Calculated properties

We ran mBEEF on ordered NbAs0.25P0.75 (C2, No. 5) ((001) plane strained biaxially by -0.75%) and found that its electronic density of states near the Fermi level (within about 0.2 eV) is 0.105 states/eV per atom. When SrPbO3 (strontium metaplumbate) (C2/m, No. 12) is calculated with SevenNet-l3i5+D3(BJ) (machine-learned potential), the bulk modulus B is 90 GPa. When Ti3InN2 (titanium indium nitride) (P63/mmc, No. 194) is calculated with SevenNet-l3i5 (machine-learned potential), the shear modulus (VRH average) is 82.44 GPa, the E_Hill is 213.7 GPa, the elastic stiffness constant C11 is 305.2 GPa, the elastic stiffness constant C12 is 113.4 GPa, the elastic stiffness constant C13 is 101.6 GPa and the elastic stiffness constant C33 is 328.8 GPa. We ran DFT-PBEsol on Sr2AsCl (R-3m) and found that its calculated minimum vertical band gap is 1.283 eV. When CsAlSe2 (cesium aluminum selenide) (C2/c, No. 15) is calculated with PET-OMAD-S (machine-learned potential), the ΔEf is -1.2 eV/atom. When ScSO (Cm, No. 8) is calculated with DFT-PBEsol, the V/N is 15 Å³/atom. We ran optB88-vdW on KAuO2 (potassium aurate(III)) (Cmcm, No. 63) ((001) plane strained biaxially by -1.5%) and found that its V/N is 19 Å³/atom. Measurements on unstrained KAuO2 (Pmmm) find a volume of 15.75 Å³/atom (diffraction). When MoV2S5Te (P3m1, No. 156) is calculated with rVV10, the lowest optical phonon frequency at Γ (imaginary shown as negative) is 19.85 cm^-1. When Zr2S (zirconium sulfide) (P-3m1, No. 164) is calculated with HSE12s, the electronic density of states near the Fermi level (within about 0.2 eV) is 0.281 states/eV per atom and the Fermi-surface average of vF is 4.983 10⁵ m/s. We ran DFT-HSE06 on ordered MgScMo0.5W0.5O4 (C2/m, No. 12) (+1.5% axial strain along [010] at fixed cross-section) (remark: not the ground state; without LO-TO splitting) and found that its maximum zone-center phonon frequency (no LO-TO splitting) is 648 cm^-1. When Ta2CSi (Pmc21) is calculated with PET-MAD-S 1.6 (machine-learned potential), the lowest optical phonon frequency at Γ (imaginary shown as negative) is 92.72 cm^-1. When Li6YLuAs4 (C2/m) (+3% biaxial strain in the (100) plane) is calculated with DFT-PBEsol, the V/N is 17 Å³/atom. When Sr2TiAlO6 (strontium titanium aluminum oxide) (Fm-3m, No. 225) is calculated with DFT-HSE06 (remark: without LO-TO splitting), the maximum zone-center phonon frequency (no LO-TO splitting) is 797 cm^-1. We ran BEEF-vdW on Nb3S2 (niobium sulfide) (I4/mmm, No. 139) and found that its V/N is 18 Å³/atom. We ran PBEsol+DMFT on the Zr-Ir-Co compound Zr2IrCo3 (R-3m, No. 166) and found that its max. long-lived d moment (PM state) is 0.255 μ_B, its largest instantaneous d-shell magnetic moment is 1.497 μ_B and its quasiparticle mass enhancement is 1.375. We ran DFT-r2SCAN on HfSnO4 (hafnium tin oxide) (I-4m2, No. 119) and found that its lowest optical phonon frequency at Γ (imaginary shown as negative) is 131.7 cm^-1, its mean κ_lat (T = 300 K) is 21.60 W/(m·K), its κL perpendicular to c at 300 K is 26.17 W/(m·K) and its average κL at 300 K (isotopically pure) is 21.88 W/(m·K). We ran DFT-PBEsol on ordered TiNiGe0.5Si0.5 (P4mm, No. 99) and found that its lowest optical phonon frequency at Γ (imaginary shown as negative) is 143.4 cm^-1. When CsBe4P3 (cesium beryllium phosphide) (P4/mmm, No. 123) (+2% axial strain along [100] at fixed cross-section) is calculated with DFT-r2SCAN, the elastic strain energy is 3.205 meV atom⁻¹ and the longitudinal stress in uniaxial tension (+) or compression (−) is 2.936 GPa. We ran DD-PBE0 on berndtite (stannic sulfide) (P-3m1, No. 164) (-2% axial strain in the [1-100] direction) and found that its calculated VBM–CBM gap is 2.1 eV. When unstrained SnS2 (CdI2 type, berndtite, P-3m1) is measured, the band gap is 2.2 eV. We ran DFT-PBEsol on Zn5CdSTe5 (Cm, No. 8) (remark: doubtful) and found that its static k value is 11. When the Sc-Ni compound Sc5Ni3 (P4/mmm, No. 123) is calculated with DFT-HSE06 (remark: without LO-TO splitting), the maximum zone-center phonon frequency (no LO-TO splitting) is 240 cm^-1. We ran DFT-HSE06 on Fr2ZnF5 (francium zinc fluoride) (P4/mmm, No. 123) (-2% axial strain in the [110] direction) and found that its lowest optical phonon frequency at Γ (imaginary shown as negative) is 40.50 cm^-1. We ran DFT-r2SCAN on the W-Mn compound W3Mn (Fm-3m, No. 225) (remark: doubtful) and found that its Fermi-surface average of vF is 4.355 10⁵ m/s. We ran DFT-r2SCAN on LiAuCl2 (I-42d) (on the lattice of LiAgCl2) and found that its mean distance to the closest neighbouring atom is 2.421 Å and its mean Au-site bond distance (CN = 4) is 2.589 Å.